Computed values

PtIr (space group P4/mmm) | r²SCAN (remark: without LO-TO splitting) | maximum zone-center phonon frequency (no LO-TO splitting) 189 1/cm
trimagnesium diphosphide (Mg$_3$P$_2$) (space group Pn$\bar{3}$m), -1.5% biaxial strain in the (111) plane | SevenNet-0 (machine-learned potential) | average volume per atom 22 A^3/atom; vs experiment: unstrained Mg3P2 (Pn-3m): volume 20.75 Å³/atom (diffraction)
NbMoGe2Si2 (space group Pm) | r²SCAN | minimum first-shell coordination distance d$_{min}$ of Mo 2.551 Å | longest Mo–neighbour distance in the first coordination sphere 2.767 Å
rock-salt sodium bromide | WC | average volume per atom 26 A^3/atom; vs experiment: volume 26.64 Å³/atom (diffraction)
WMoS4 (space group P-6m2), -3% biaxial strain in the (0001) plane | B3PW91 | theoretical smallest direct gap 3.041 eV; vs experiment: unstrained Mo0.5W0.5S2 (alloy, 2H, P63/mmc): smallest direct gap 1.94 eV (80 K, reflectance spectroscopy)
AlV$_2$O$_4$ (space group I4$_1$/amd), -0.5% biaxial strain in the (001) plane | GGA-PBE | lattice parameter a 5.818 Å | cell length c 8.359 Å | crystallographic density D$_x$ 4.527 g/cm³ | mean nearest-neighbour (NN) spacing 1.864 Å | minimum first-shell coordination distance d$_{min}$ of O 1.785 Å | longest O–neighbour distance in the first coordination sphere 1.785 Å
ordered Ge$_{0.1}$Si$_{0.9}$ (space group Cm), at 1.5 GPa | HSE06@PBE | theoretical smallest direct gap 1.499 eV
theta-Al2O3 (space group C2/m), +1% uniaxial strain along [001] | PET-OMAD-S (machine-learned potential) | total energy per atom referenced to zero strain 0.743 meV atom⁻¹ | uniaxial stress (tension positive) 2.559 GPa
Al$_2$AgTi (space group P4/mmm) | EAM (force field) (remark: doubtful: it relaxed to a cell whose proportions differ from the given one's by over 8%) | bulk modulus B 83 GPa
MoZrS$_4$ (space group P$\bar{6}$m2), -2.4% biaxial strain in the (0001) plane, other dimensions held | PBE+D3(BJ) | lowest zone-centre optic mode frequency (negative when imaginary) 27.81 1/cm
WGeNi (space group I4mm) | GGA-PBE | E$_{form}$ 0.2 eV atom⁻¹
ordered Si$_{0.5}$Ge$_{0.4}$Sn$_{0.1}$ (space group R3m), -0.8% biaxial strain in the (0001) plane | GGA-PBE | theoretical band-gap energy 0.0 eV